First-principles data

We ran r2SCAN on the orthorhombic ordered Cs₀.₅K₀.₅C(010) surface (#62) (8.8 Å film) and found that its ionization potential is 3.58 eV.
When orthorhombic ferrous sulfate (#31) is calculated with r2SCAN (remark: not the ground state), the atomic volume is 11.1 Å³ per atom. Measurements on FeSO4 (Pnma) find a volume of 11.81 Å³/atom (293 K, diffraction).